DFT results

According to DD-r²SCANH, KNaTeCl6 in P312, #149 has a calculated bandgap of 5.28 eV.
At the HSE06+D3(BJ) level, HfSnS4 in P-3m1, #164 shows a calculated bandgap of 1.92 eV.
At the HSE06 level, Bi2Se3 (bismuth selenide) in P21/m, #11 shows a calculated bandgap of 1.18 eV. As measured, Bi2Se3 (rhombohedral tetradymite, R-3m) has a band gap of 0.22 eV (10 K, luminescence).
At the M06 level, CuInAl3GaO8 in R3m, #160 ((0001) biaxial strain, ε = -0.5%) shows a calculated bandgap of 2.24 eV.
According to PBE0, In4Ga3P3As4 in R3m (+3% uniaxial strain along [0001]) has a calculated bandgap of 1.08 eV.
At the r²SCAN+rVV10 level, AlGaP2O8 in C2, #5 shows a calculated bandgap of 5.70 eV.
At the AM05+SOC level, LaPt4Zn in P-6m2, #187 shows a calculated bandgap of 0.00 eV.
According to HSE06, RbVF3 in Pm-3m, #221 has a calculated bandgap of 4.14 eV.
According to HSE12s, HfRhSi2 in Pmn21, #31 has a calculated bandgap of 0.00 eV.
According to HSE06, LiTlZrF6 in P312, #149 (keeping the LiTlTiF6 lattice) has a calculated bandgap of 6.61 eV.
According to r2SCAN, AgIn2NiBiSb in C2 has a calculated bandgap of 0.00 eV.
According to r2SCAN, 3C-SiC in F-43m (+2.25% shear strain between [110] and [001]) has a calculated bandgap of 1.60 eV. In experiments on unstrained SiC (β, sphalerite, F-43m), the band gap is 2.3 eV (298 K).
At the LDA level, Ta2O5 (tantalum pentoxide) in Pmmn, #59 (uniaxial [001] strain of +2%) shows a calculated bandgap of 2.49 eV. In the lab, unstrained Ta2O5 (Amm2) shows a band gap of 4.0 eV (powder, diffuse reflectance).
At the PBEsol level, ZnIn2S2TeSe in P1, #1 shows a calculated bandgap of 0.90 eV.
At the OFR2 level, ZrWNb2N4 in P3m1, #156 shows a calculated bandgap of 0.00 eV.
At the HSE06 level, Li2GeSe2Te in Imm2, #44 ((001) biaxial strain, ε = -1.5%) shows a calculated bandgap of 1.90 eV.
At the HSE06 level, chalcopyrite silver gallium telluride (shear strain of +3.6% between the [100] and [001] directions) shows a calculated bandgap of 1.14 eV. In experiments on unstrained AgGaTe2 (chalcopyrite, I-42d), the band gap is 1.32 eV (direct).
According to M06-2X, CdIn4P4Se in R3m has a calculated bandgap of 3.59 eV.
At the DSH level, MgS (magnesium sulfide) in P42/mnm, #136 shows a calculated bandgap of 5.60 eV.
According to PBEsol+D3(BJ), In2BiSbS6 in Pmn21, #31 ((100) biaxial strain, ε = -0.75%) has a calculated bandgap of 1.37 eV.
According to TPSSh, Pb3SnS4 in R-3m, #166 (keeping the Pb3SnSe4 lattice) has a calculated bandgap of 0.91 eV.
At the WC level, TaRu5Al4 in P4/mmm shows a calculated bandgap of 0.00 eV.
At the BLYP level, Cu2CdGeSe3Te in Cm (+1% uniaxial strain along [010]) shows a calculated bandgap of 0.00 eV.
According to HSE06, MgCd2Zn4O7 in Cm, #8 ((001) biaxial strain, ε = +0.5%) has a calculated bandgap of 2.17 eV.